CSi3 (P3m1) by r2SCAN => D(E) averaged from about 0.4 eV below to about 0.4 eV above E_F 0.156 states/eV per atom
ordered TiW0.5Mo0.5Si2 (Pmm2), Ti-site Hf (next to 6 Si, 2 Ti and 4 W), 1 out of 8 by PBEsol => D(E) averaged from about 0.4 eV below to about 0.4 eV above E_F 0.452 states/eV per atom
SnGeSi (P3m1) by r2SCAN => D(E) averaged from about 0.4 eV below to about 0.4 eV above E_F 0.061 states/eV per atom
C15 Cr2Nb, neutral Nb-on-Cr antisite defect, 24 atoms per supercell by PBE (remark: doubtful: the average over energy may be far from the value at the Fermi level itself, and can even change the other way) => D(E) averaged from about 0.4 eV below to about 0.4 eV above E_F 1.016 states/eV per atom
aluminium by optB88-vdW => D(E) averaged from about 0.4 eV below to about 0.4 eV above E_F 0.402 states/eV per atom, ħω_p (directional average) 12.43 eV, orientation-averaged ρλ product 5.056 10⁻¹⁶ Ω m² [observed: plasma energy 15 eV, product of resistivity and mean free path 7.6 10⁻¹⁶ Ω m² (single crystal, by Fuchs' model, residual resistivity against thickness)]
tungsten(IV) telluride, W-site Nb in a sheet, 8.33% Nb-doped by PBEsol => D(E) averaged from about 0.4 eV below to about 0.4 eV above E_F 0.240 states/eV per atom
In2GaSe4, neutral Se vacancy (next to 1 Ga) in a sheet, 28-atom cell by PBEsol => D(E) averaged from about 0.4 eV below to about 0.4 eV above E_F 0.210 states/eV per atom
CNTi2 (R-3m), Ti-site Mo, 1 out of 14 by optB86b-vdW => D(E) averaged from about 0.4 eV below to about 0.4 eV above E_F 0.315 states/eV per atom
AlBSb2 (R3m), Pb substituting for Al, 1 in 7 by PBEsol => D(E) averaged from about 0.4 eV below to about 0.4 eV above E_F 0.195 states/eV per atom
half-Heusler MnNiSb, Ni-site Cu, 25% Cu-doped by AM05 => D(E) averaged from about 0.4 eV below to about 0.4 eV above E_F 0.325 states/eV per atom, M_tot per cell 16.96 μ_B, max. atomic spin moment m_s 3.748 μ_B
calcium palladium silicide CaPd2Si2 (I4/mmm) by PBE => D(E) averaged from about 0.4 eV below to about 0.4 eV above E_F 0.510 states/eV per atom
Heusler Ag2LiSn (Fm-3m) by rSCAN => D(E) averaged from about 0.4 eV below to about 0.4 eV above E_F 0.239 states/eV per atom
BiPdPtSb (P3m1) by PBE => D(E) averaged from about 0.4 eV below to about 0.4 eV above E_F 0.542 states/eV per atom
La2Al2I (P63/mmc), neutral La vacancy, 30-atom cell by r2SCAN+D3(BJ) => D(E) averaged from about 0.4 eV below to about 0.4 eV above E_F 0.457 states/eV per atom
intermetallic PtNiAl4 (I422), Ni-site Ag, 25% Ag-doped by MS2 => D(E) averaged from about 0.4 eV below to about 0.4 eV above E_F 0.409 states/eV per atom
ordered Ta0.5Nb0.5STe (P-6m2), neutral vacant Nb site, 24 atoms per supercell by r2SCAN+D3(BJ)-ATM (remark: doubtful) => D(E) averaged from about 0.4 eV below to about 0.4 eV above E_F 0.523 states/eV per atom
PdGa5 (I4/mcm), Zn substituting for Ga (2-fold site), 1 in 20 by r2SCAN => D(E) averaged from about 0.4 eV below to about 0.4 eV above E_F 0.234 states/eV per atom
intermetallic Na6ZnSn2 (C2/m), Sn-site Sb, 12.5% Sb-doped by PBE => D(E) averaged from about 0.4 eV below to about 0.4 eV above E_F 0.188 states/eV per atom
β-MoB2 (R-3m), Re substituting for Mo, 12.5% Re by PBE => D(E) averaged from about 0.4 eV below to about 0.4 eV above E_F 0.275 states/eV per atom
BBaCuLaO5 (P4bm), Cu-site Ag, 1 out of 4 by PBEsol => D(E) averaged from about 0.4 eV below to about 0.4 eV above E_F 0.087 states/eV per atom
fcc indium metal by PW91 => D(E) averaged from about 0.4 eV below to about 0.4 eV above E_F 0.477 states/eV per atom
zirconium sulfocarbide MAX phase, C-site Cl, 1 out of 8 by LDA => D(E) averaged from about 0.4 eV below to about 0.4 eV above E_F 0.355 states/eV per atom
δ-titanium(II) hydride by r2SCAN (remark: doubtful: the average over energy may be far from the value at the Fermi level itself, and can even change the other way) => D(E) averaged from about 0.4 eV below to about 0.4 eV above E_F 0.445 states/eV per atom
ordered Si6Sn0.5Ge0.5C5 (Amm2) by r2SCAN => D(E) averaged from about 0.4 eV below to about 0.4 eV above E_F 0.061 states/eV per atom, mixing enthalpy with respect to Pmm2 Si6C5Ge and Pmm2 Si6C5Sn 2.562 meV atom⁻¹